PBEsol gives ordered InSb<sub>0.25</sub>As<sub>0.75</sub> (space group Amm2) a density of 5.612 g/cm³, a mean distance to the nearest neighbour of 2.660 Å, a lattice constant a of 4.382 Å, a lattice constant b of 8.772 Å, a lattice constant c of 12.41 Å and a mean distance from the Sb site to its 4 nearest neighbours of 2.767 Å.
PBE predicts that SrF2 (space group Pnma) has a density of 4.517 g/cm³, a mean distance to the nearest neighbour of 2.489 Å, a lattice constant a of 6.383 Å, a lattice constant b of 3.853 Å, a lattice constant c of 7.511 Å and a shortest distance from Sr to another atom of 2.470 Å. Measurements on SrF2 (Fm-3m) find a density of 4.24 g/cm³ (293 K).
PBE gives strontium iron niobate (space group P4/mmm) (remark: not the ground state) a density of 5.461 g/cm³, a mean distance to the nearest neighbour of 2.117 Å, a lattice constant a of 3.966 Å, a lattice constant c of 8.119 Å and a mean distance from the Fe site to its 6 nearest neighbours of 2.019 Å.
PBE predicts that Ir<sub>2</sub>CrMnLaAs<sub>12</sub> (space group P-1) has a density of 8.041 g/cm³, a mean distance to the nearest neighbour of 2.470 Å, a lattice constant a of 7.411 Å, a lattice constant b of 7.430 Å, a lattice constant c of 7.440 Å and a mean distance from the Cr site to its 6 nearest neighbours of 2.459 Å.
PBEsol predicts that Hg3BN3 (space group P4/mmm) has a density of 10.99 g/cm³, a mean distance to the nearest neighbour of 1.951 Å, a lattice constant a of 3.358 Å, a lattice constant c of 8.771 Å and a mean distance from the Hg site to its first shell of neighbours of 2.499 Å.
PBEsol gives Zn2GaAl3O8 (space group R-3m) a density of 5.000 g/cm³, a mean distance to the nearest neighbour of 1.930 Å, a lattice constant a of 5.750 Å, a lattice constant c of 14.24 Å and a mean distance from the Ga site to its 6 nearest neighbours of 1.984 Å.
PBEsol predicts that η-InCu<sub>2</sub> has a density of 9.120 g/cm³, a mean distance to the nearest neighbour of 2.569 Å, a lattice constant a of 4.393 Å, a lattice constant c of 5.270 Å and a mean distance from the Cu site to its first shell of neighbours of 2.784 Å. In the lab, it shows a = 4.294, c = 5.233 Å (powder X-ray diffraction).
PBEsol gives SnPt<sub>6</sub>Si<sub>2</sub> (space group P-62m) a density of 16.02 g/cm³, a mean distance to the nearest neighbour of 2.475 Å, a lattice constant a of 6.846 Å, a lattice constant c of 3.434 Å and a mean distance from the Sn site to its 9 nearest neighbours of 2.685 Å.
PBE gives NbVSi2 (space group Pmmm) a density of 5.721 g/cm³, a mean distance to the nearest neighbour of 2.555 Å, a lattice constant a of 3.426 Å, a lattice constant b of 3.792 Å, a lattice constant c of 4.469 Å and a mean distance from the Nb site to its 12 nearest neighbours of 2.767 Å.
PBE gives BeCuAs (space group P6<sub>3</sub>/mmc) a density of 5.689 g/cm³, a mean distance to the nearest neighbour of 2.380 Å, a lattice constant a of 3.766 Å, a lattice constant c of 7.010 Å and a mean distance from the Cu site to its 12 nearest neighbours of 2.793 Å.
PBE gives Zn<sub>2</sub>Ga<sub>2</sub>Sr (space group Imm2) a density of 5.683 g/cm³, a lattice constant a of 4.330 Å, a lattice constant b of 4.367 Å, a lattice constant c of 11.06 Å and a mean distance from the Zn site to its first shell of neighbours of 2.619 Å.
r²SCAN gives CuAsF4 (space group R-3m) a density of 4.955 g/cm³, a mean distance to the nearest neighbour of 2.094 Å, a lattice constant a of 3.850 Å, a lattice constant c of 16.80 Å and a mean distance from the As site to its 8 nearest neighbours of 2.222 Å.
PBE gives ordered NiSi<sub>0.5</sub>Ge<sub>0.5</sub> (space group P4/mmm) a density of 7.344 g/cm³, a mean distance to the nearest neighbour of 2.521 Å, a lattice constant a of 4.159 Å, a lattice constant c of 2.851 Å and a mean distance from the Ni site to its 12 nearest neighbours of 2.646 Å.
PBEsol gives PdAgCo<sub>2</sub> (space group P2/m) (spins alternating (001) planes) a density of 10.46 g/cm³ and a mean distance to the nearest neighbour of 2.611 Å.
PBEsol predicts that ditantalum pentoxide (space group I4/mmm) has a density of 5.576 g/cm³, a mean distance to the nearest neighbour of 1.906 Å, a lattice constant a of 5.241 Å, a lattice constant c of 9.583 Å and a shortest distance from Ta to another atom of 1.884 Å. In experiments on Ta2O5 (orthorhombic), the density is 8.02 g/cm³ (theoretical density).
PBE gives Cr3Si-type Nb<sub>3</sub>Sb (+2% uniaxial strain along [110]) a density of 8.937 g/cm³, a mean distance to the nearest neighbour of 2.723 Å, a shortest distance from Sb to its first shell of neighbours of 2.951 Å, a longest distance from Sb to its first shell of neighbours of 2.992 Å and a mean transverse strain of -0.574 %. Experiment gives unstrained Nb3Sb (β-W, Pm-3n) a density of 8.83 g/cm³.